First-principles data

| Formula | Space group | System | Theory | Volume [Å³/atom] | experiment |
|---|---|---|---|---|---|
| Ba2Ag | Amm2 | - | PBEsol | 44 | - |
| Ga5AlN6 | C222 | - | r2SCAN0 | 11 | - |
| AgPbCl3 | Pm | - | PET-MAD-S 1.6 (machine-learned potential) | 33 | - |
| K2TlAsCl6 | R3 | +0.8% biaxial strain in the (11-20) plane | MACE-MPA-0 (machine-learned potential) | 34 | - |
| InAlO3 | P6_3/mmc | - | WC | 11 | - |
| CuTlI4 | I-4 | - | PBEsol | 38 | - |
| Sr2La2Ag2SeS5 | Cm | - | PBEsol | 25 | - |
| PtNiCuAl2 | Cm | - | PBEsol | 14 | - |
| MoPt3 | Pmmn | - | r2SCAN | 15 | - |
| hexagonal-diamond germanium | - | uniaxially strained by +3% along [1-100] | PET-MAD-S 1.6 (machine-learned potential) | 23 | unstrained Ge (Fd-3m): volume = 22.64 Å³/atom (298 K, diffraction) |
| CdHg4Se4Te | Cm | - | MACE-MPA-0 (machine-learned potential) | 32 | - |
| Mg4AuCu3 | P4/mmm | - | PBEsol | 16 | - |